r2SCAN+rVV10 predicts that the (110) face of rock salt caesium chloride (Fm-3m, #225) (film 12.2 angstroms in thickness) has a calculated smallest direct gap of 4.898 eV. Measurements on bulk CsCl (Pm-3m) find a band gap of 8.1 eV. r2SCAN+rVV10 gives Ta2O5 (Pmmn) a calculated smallest direct gap of 3.401 eV. Experimentally, Ta2O5 (Amm2) has a band gap of 4.0 eV (powder, diffuse reflectance). HSE06 hybrid DFT gives a thin film exposing the (110) face of InScYN3 (approx. thickness 10 Å, La instead of the outermost Y) a calculated smallest direct gap of 1.313 eV. HSE06@PBE predicts that a sheet of CdCl2 (R-3m) (1 layer) has a calculated smallest direct gap of 5.239 eV. Measurements on bulk CdCl2 (R-3m) find a band gap of 6.4 eV (single crystal, near-normal-incidence reflectance).